Simulation summary

## MnP-type platinum monogermanide
GGA-PBE results
formation energy from the elements: -0.47 eV/atom
experimental value: formation enthalpy = -90.79 kJ/mol, or -0.4705 eV/atom (direct synthesis calorimetry)

## MoS<sub>4</sub>Se<sub>2</sub>W<sub>2</sub> (P3m1), neutral V<sub>Se</sub> defect (site 1 of 2), 36-atom cell, from the pure elements
PBE+D3(BJ) results
formation energy: 2.80 eV

## zinc-blende gallium phosphide, neutral Ga<sub>i</sub> defect, 32-atom cell, Ga-rich
MS2 results
remark: doubtful: it includes the strain energy of another functional's geometry
formation energy: 4.46 eV

## AlInSe<sub>4</sub>Zn (I-4), neutral Al<sub>In</sub> defect, 35-atom cell, from the pure elements
PBE+D3(BJ) results
remark: doubtful: it includes the strain energy of another functional's geometry
formation energy: -0.69 eV

## indium monoselenide (InSe) (R3m)
optB88-vdW results
remark: doubtful: it includes the strain energy of another functional's geometry
formation energy from the elements: -0.50 eV/atom
experimental value: formation enthalpy = -118 kJ/mol (rhombohedral, 298 K)

## IrO<sub>4</sub>Rh (Cmmm), (010) face, 12.7 Å film
GGA-PBEsol results
WF: 6.22 eV

## Al<sub>2</sub>NbRu<sub>4</sub>Ti (R-3m)
r²SCAN results
remark: doubtful: it includes the strain energy of another functional's geometry
formation energy from the elements: -0.80 eV/atom

## Br<sub>5</sub>Cl<sub>3</sub>Ta<sub>2</sub> (Cm)
GGA-PBE results
remark: doubtful: it includes the strain energy of another functional's geometry
formation energy from the elements: -1.17 eV/atom

## CdInO<sub>4</sub>Sc (R3m), (11-20) face, 6.8 Å film
LDA results
surface energy: 1.19 J/m²

## AsBrCd<sub>2</sub> (P3m1), Sb<sub>Cd</sub> defect (4-fold site), 1 in 18
PBE0 results
highest spin magnetic moment among all atomic sites: 0.621 μB

## trigonal tellurium (P3<sub>1</sub>21), (0001) face, 4.0 Å film
GGA-PBEsol results
WF: 4.16 eV
experimental value: Te (hexagonal, P3121): work function = 4.95 eV

## CrPTi (P-62m), Nb<sub>Cr</sub> defect, 1 in 9
rSCAN results
DOS within ~0.4 eV of E<sub>F</sub>: 0.651 states/eV per atom

## MgO<sub>6</sub>Si<sub>2</sub>Zn (Cm)
LDA results
electron effective mass m*: 0.36 m_0

## CuS<sub>3</sub>Ta (Pnma), (001) face, 17.5 Å film
SevenNet-0 (machine-learned potential) results
surface energy: 0.17 J/m²

## L12 NiPt<sub>3</sub>, neutral Ni<sub>Pt</sub> defect, 32-atom cell
GGA-PBE results
DOS within ~0.4 eV of E<sub>F</sub>: 1.493 states/eV per atom
highest spin magnetic moment among all atomic sites: 0.894 μB
spin polarization near E<sub>F</sub>: -0.68 %

## Au<sub>4</sub>F<sub>3</sub>N<sub>3</sub> (C2), (100) face, 13.4 Å film
RPBE+D3 results
CBM depth below vacuum: 5.08 eV

## 3R-molybdenum ditelluride, sheet, 3 layers
LDA results
cleavage energy E<sub>cl</sub>: 0.24 J/m²

## CuLiO<sub>2</sub> (C2/m), (100) face, 12.5 Å film
GGA-PBEsol results
mean nearest-neighbor separation: 1.892 angstrom
distance between the top and bottom atomic planes of the slab: 10.62 angstrom
shortest interatomic contact: 1.830 angstrom

## CNbTa (P3m1), (11-20) face, 6.2 Å film
GGA-PBE results
WF: 3.46 eV

## HfTiSn2S8 (C2/m)
PET-OMat-S+D3(BJ) (machine-learned potential) results
bulk modulus: 46 GPa

## PtHg4 (Im-3m), neutral H interstitial, 25-atom cell, Hg-rich
PET-OMat-S (machine-learned potential) results
formation energy: 0.68 eV

## RbO (Immm)
GGA-PBEsol results
direction-averaged hole mass m<sub>h</sub> (harmonic mean): 2.470 m_0
maximum zone-centre phonon frequency ω<sub>max</sub> of the modelled cell: 842.2 cm^-1

## AlTh<sub>2</sub> (I4/mcm), (101) face, 11.2 Å film
GGA-PBEsol results
calculated E<sub>g</sub>: 0.00 eV
experimental value: bulk AlTh2 (C16 (Al2Cu type), I4/mcm): band gap = 0 eV (a metal, no gap)

## marcasite-type sodium superoxide, (010) face, 11.1 Å film
r²SCAN results
remark: doubtful: it includes the strain energy of another functional's geometry
surface energy: 0.42 J/m²